* CsMgH3 (space group R-3m): HSE06 computed electronic band gap 3.7 eV
* Sr2Si5N8 (space group Pmn21, no. 31): r2SCAN computed electronic band gap 3.7 eV [experiment: optical gap = 4.4 eV (approximate, reflection spectrum)]
* KTaW2O9 (space group C2, no. 5): r2SCAN computed electronic band gap 2.2 eV
* Na4BaO3 (space group R-3m, no. 166): HSE06 computed electronic band gap 3.9 eV
* Tl2Cd2TeO6 (space group C2/m): G0W0 with spin-orbit coupling computed electronic band gap 2.5 eV
* SnWO4 (space group Cc): r2SCAN computed electronic band gap 1.2 eV [experiment: SnWO4 (β, P213): optical gap = 2.91 eV (powder, microcubes)]
* LaAlO3 (space group I4/mcm): GW (G₀W₀@r²SCAN) computed electronic band gap 5.5 eV [experiment: LaAlO3 (R-3c): band gap = 5.6 eV (single crystal, optical measurement)]
* P4S (space group Amm2): HSE06+D3 computed electronic band gap 2.0 eV